First-principles data

Compound & Space group & System & Theory & Remark & Atomic volume [Å³/atom] & lab value \\
\hline
Hf$_2$ZrS$_6$ & Cm, monoclinic & ε_[100] = -1%, uniaxial & HSE06 & - & 23.0 & - \\
L10 AuCu & - & ε_[110] = +1%, uniaxial & r2SCAN & - & 14.5 & unstrained AuCu (P4/mmm): volume = 14.39 Å³/atom (diffraction) \\
Sc3YAl2N6 & P-3m1 & - & PBEsol & - & 10.7 & - \\
hexagonal MnCoGe & P63/mmc & -1.5% uniaxial strain along [11-20] & PBEsol & - & 11.6 & - \\
alpha-AgGaO2 & R-3m & -1% uniaxial strain along [0001] & PET-MAD-S 1.6 (machine-learned potential) & - & 11.9 & unstrained AgGaO2 (Pna21): volume = 13.59 Å³/atom (293 K, diffraction) \\
InGa$_2$BSb$_4$ & R3m, rhombohedral & - & LDA & - & 26.6 & - \\
NaAgYInI$_6$ & R3, rhombohedral & - & r2SCAN+rVV10+SOC & - & 38.5 & - \\
TiWInC & P63mc & - & r2SCAN & - & 14.6 & - \\
RhPtCu4 & P4/mmm & - & r2SCAN & - & 12.6 & - \\
RhIn$_2$ & I4/mcm, tetragonal & - & HSE06 & - & 20.1 & - \\
ScMnCuPt & F-43m, cubic & - & PBEsol & - & 15.3 & - \\
RbKNaAs & P6$_3$mc, hexagonal & - & r2SCAN & - & 34.2 & - \\
NaGdSe$_2$ & R-3m, rhombohedral & -0.8% (0001) biaxial strain & PBEsol0 & - & 25.2 & - \\
Sc$_3$Zn$_2$Ga & P-3m1, trigonal & - & r2SCAN+SOC & - & 18.5 & - \\
Lu$_3$ScC$_2$F$_4$ & Cm, monoclinic & - & r2SCAN & doubtful: two programs disagree under PBEsol & 14.8 & - \\
CaLa$_2$Hg$_3$ & P4/mmm, tetragonal & - & HSE06 & - & 29.3 & - \\
WN (tungsten mononitride) & Cm, monoclinic & - & optB86b-vdW & - & 11.0 & WN (P-6m2): volume = 10.23 Å³/atom (diffraction) \\
InGa$_3$AsBi$_3$ & Amm2, orthorhombic & +0.5% (001) biaxial strain & PBEsol & - & 30.9 & - \\
Ta2V3Fe & R-3m & - & PBEsol & - & 14.1 & - \\
Ga$_4$AlPN$_3$Sb & Cm, monoclinic & - & HSE06 & - & 15.4 & - \\
Cu$_2$SnS$_3$ (dicopper tin trisulfide) & Imm2, orthorhombic & +1% (001) biaxial strain & PBEsol & - & 19.7 & unstrained Cu2SnS3 (Cc): volume = 20.06 Å³/atom (293 K, diffraction) \\
Rh$_2$In$_3$ & P-3m1, trigonal & P = 4 GPa & r2SCAN+rVV10 & - & 18.4 & - \\
KTlS2 & I4/mcm & - & r2SCAN+D3(BJ) & - & 25.4 & - \\
Cd$_2$Zn$_3$S$_2$Te$_3$ & R3m, rhombohedral & - & r2SCAN+SOC & - & 27.3 & - \\
WTaAl$_2$ & Cmmm, orthorhombic & - & PBEsol & - & 15.7 & - \\
NiCu$_3$Ag & Cm, monoclinic & - & PBEsol & - & 12.2 & - \\
BaSrTiSe$_4$ & P2$_1$/m, monoclinic & - & PBEsol & - & 29.0 & - \\
KP$_3$ & I4/mcm, tetragonal & - & PBEsol & - & 29.0 & - \\
CaCd$_2$P$_2$ & P-3m1, trigonal & - & PET-MAD-S 1.6+D3(BJ) (machine-learned potential) & - & 21.9 & volume = 22.28 Å³/atom (diffraction) \\
MgZn$_2$CdS$_2$Se$_2$ & Pm, monoclinic & - & PBEsol+D3(BJ) & - & 22.3 & - \\
Zn$_3$Al$_3$SbAs$_2$Se$_3$ & Cm, monoclinic & - & r2SCAN+D3(BJ)-ATM & - & 23.6 & - \\
ordered Rb0.25K0.5Na0.25Br & P2/m & +1.5% biaxial strain in the (001) plane & rev-vdW-DF2 & - & 35.9 & - \\